Calculated properties

When unstrained VMnAs (P4/nmm) is measured, the volume is 14.97 Å³/atom (diffraction). Calculations on VMnAs in P4/nmm, No. 129 (+0.75% biaxial strain in the (100) plane) with PET-OMat-S (machine-learned potential) yield a cell volume per atom of 14.3 Å3/atom. Calculations on ordered NiGe0.5Si0.5 in Pmn21, No. 31 (+1% biaxial strain in the (001) plane) with LDA yield a calculated electronic band gap of 0.00 eV. As measured, unstrained GaS (hexagonal, P63/mmc) has a smallest direct gap of 3.05 eV. With PBE+D3(BJ), we obtain for GaS in P-6m2, No. 187 (on the lattice of GaSe) a calculated smallest direct gap of 0.848 eV. As measured, BP (F-43m) has a shear modulus of 136 GPa, a Young's modulus of 324 GPa, a C11 of 315 GPa (293 K), a C12 of 100 GPa (293 K), a C44 of 190 GPa (single crystal, picosecond interferometry at room temperature) and a Poisson's ratio of 0.19. With MACE-MPA-0 (machine-learned potential), we obtain for zinc-blende BP a shear modulus (VRH average) of 94.77 GPa, a VRH-averaged elastic modulus E of 234.7 GPa, a single-crystal elastic constant C11 of 213.5 GPa, a single-crystal elastic constant C12 of 117.5 GPa, a single-crystal elastic constant C44 of 149.0 GPa and a ν_VRH of 0.238. Calculations on Pb2HfTiO6 in I4mm, No. 107 (+2% biaxial strain in the (100) plane) with r2SCAN (remark: doubtful) yield an E_strain of 7.056 meV/atom. With PBEsol, we obtain for RuCoNiSi6 in Imm2, No. 44 (at 8 GPa) a distance from Ni to its farthest first-shell neighbor of 2.316 angstrom and a volumetric strain of -3.889 %. With PBEsol, we obtain for HfN in P63/mmc an electronic density of states near the Fermi level (within about 0.2 eV) of 0.256 states/eV per atom and an average band velocity magnitude at E_F of 5.088 10⁵ m/s. With PBEsol, we obtain for RuPdPt2Ge4 in Pm an E_form of -0.48 eV atom⁻¹.